r2SCAN+U predicts that MnTi6WO16 (Pmmm) has a density of 5.06 g/cm³.
r2SCAN with spin-orbit coupling in second variation gives La2Fe2Co12Zn3 (R3m) an anisotropy constant K in r2SCAN of -0.12 MJ/m³, an anisotropy energy per magnetic atom in r2SCAN of -0.014 meV and an orbital moment of the most magnetic atom in r2SCAN of 0.055 μB.
PBE predicts that NdOs2B2 (Fddd) has a density of 11.91 g/cm³, an energy above competing phases of -71 meV/atom and a states at Fermi level of 0.38 per eV per atom.
Measurements on LiBO2 (P21/c) find an optical gap of 7.56 eV (vacuum-UV transmission cutoff) and a density of 2.18 g/cm³. HSE06 predicts that LiBO2 (P41212) has a computed least direct gap of 9.64 eV, a density of 2.86 g/cm³ and an energy above competing phases of 19 meV/atom.